Computed values

## CsRb2KH4 [No. 123], under biaxial strain of -1.5% in the (001) plane
hybrid DFT (HSE06) results
lattice parameter a: 5.981 Å
lattice constant c: 6.098 Å
ρ: 2.641 g/cm3
mean distance to the closest neighbouring atom: 2.990 Å
shortest H–X distance (X in the first shell): 2.990 Å
longest H bond length in the first coordination shell: 3.049 Å

## Ti3Te2 [No. 139]
r2SCAN+D3(BJ) results
lattice parameter a: 3.498 Å
lattice constant c: 17.58 Å
ρ: 6.160 g/cm3
mean distance to the closest neighbouring atom: 2.797 Å
average distance from Te to its 5 nearest neighbors: 2.797 Å

## SrCuO6I [No. 149], +1.5% strain applied along the [1-100] axis
hybrid DFT (HSE06) results
lattice parameter a: 5.154 Å
ρ: 5.064 g/cm3
longest Sr bond length in the first coordination shell: 2.535 Å

## Al2PAs [No. 115], -1.2% strain applied along the [001] axis
DFT (r2SCAN) results
lattice parameter a: 3.956 Å
lattice constant c: 5.506 Å
ρ: 3.080 g/cm3
mean distance to the closest neighbouring atom: 2.397 Å
shortest As–X distance (X in the first shell): 2.437 Å
longest As bond length in the first coordination shell: 2.437 Å

## TiTe2 [No. 186]
r2SCAN+rVV10 results
lattice parameter a: 3.770 Å
lattice constant c: 13.55 Å
ρ: 6.036 g/cm3
mean distance to the closest neighbouring atom: 2.765 Å
experiment: TiTe2 (P-3m1): density 6.28 g/cm³

## Ru3ZnSi2 [No. 123]
DFT (r2SCAN) results
lattice parameter a: 2.914 Å
lattice constant c: 8.965 Å
ρ: 9.264 g/cm3
mean distance to the closest neighbouring atom: 2.496 Å

## wolframite-type GaTaO4, +1% strain applied along the [100] axis
DFT (r2SCAN) results
lattice parameter a: 4.640 Å
b-axis length: 5.552 Å
lattice constant c: 4.950 Å
ρ: 8.194 g/cm3
mean distance to the closest neighbouring atom: 1.928 Å
shortest Ga–X distance (X in the first shell): 1.955 Å
experiment: GaTaO4 (P2/c): a = 4.594, b = 5.572, c = 4.968 Å (powder XRD, on the paper's own axes)

## AgCuGa2O4 [P-6m2]
DFT (r2SCAN) results
lattice parameter a: 2.976 Å
lattice constant c: 11.92 Å
ρ: 6.808 g/cm3
mean distance to the closest neighbouring atom: 1.951 Å

## InSnSb [No. 186], -1.2% strain applied along the [0001] axis
DFT (r2SCAN) results
lattice parameter a: 4.326 Å
lattice constant c: 11.04 Å
ρ: 6.594 g/cm3
mean distance to the closest neighbouring atom: 3.045 Å
shortest In–X distance (X in the first shell): 3.123 Å
longest In bond length in the first coordination shell: 3.183 Å

## Cs3Au2Br [No. 71]
hybrid DFT (HSE06) results
lattice parameter a: 5.242 Å
b-axis length: 7.419 Å
lattice constant c: 15.79 Å
ρ: 4.720 g/cm3
mean distance to the closest neighbouring atom: 3.692 Å

## zinc-blende CdTe
hybrid DFT (HSE06) results
lattice parameter a: 6.563 Å
ρ: 5.638 g/cm3
mean distance to the closest neighbouring atom: 2.842 Å
shortest Te–X distance (X in the first shell): 2.842 Å
longest Te bond length in the first coordination shell: 2.842 Å
experiment: a = 6.482 Å (zinc blende), density 5.86 g/cm³ (cubic)

## Ca3SeC3 [No. 187]
DFT (r2SCAN) results
lattice parameter a: 4.076 Å
lattice constant c: 9.236 Å
ρ: 2.939 g/cm3
mean distance to the closest neighbouring atom: 2.125 Å

## Al4CO4 [No. 36]
hybrid DFT (HSE06) results
lattice parameter a: 5.733 Å
b-axis length: 8.552 Å
lattice constant c: 9.097 Å
ρ: 2.739 g/cm3
mean distance to the closest neighbouring atom: 1.799 Å
shortest C–X distance (X in the first shell): 1.899 Å
experiment: a = 5.76, b = 8.537, c = 9.121 Å (diffraction, on the paper's own axes)

## V4Mo [R-3m]
DFT (r2SCAN) results
lattice parameter a: 4.256 Å
lattice constant c: 13.09 Å
ρ: 7.270 g/cm3
mean distance to the closest neighbouring atom: 2.577 Å
shortest V–X distance (X in the first shell): 2.561 Å
longest V bond length in the first coordination shell: 3.048 Å

## NaCa2AsO [P4/mmm]
DFT (r2SCAN) results
lattice parameter a: 4.678 Å
lattice constant c: 4.441 Å
ρ: 3.316 g/cm3
mean distance to the closest neighbouring atom: 2.469 Å

## CoC2N2S2 [No. 12], P = 1 GPa
r2SCAN+rVV10 results
lattice parameter a: 10.49 Å
b-axis length: 3.636 Å
lattice constant c: 5.883 Å
ρ: 2.679 g/cm3
mean distance to the closest neighbouring atom: 1.416 Å
shortest S–X distance (X in the first shell): 1.639 Å
experiment: CoC2N2S2 (C2/m) at ambient pressure: density 1.955 g/cm³; CoC2N2S2 (C2/m): a = 10.612, b = 3.709, c = 6.14 Å (1.5 K, neutron powder diffraction, on the paper's own axes)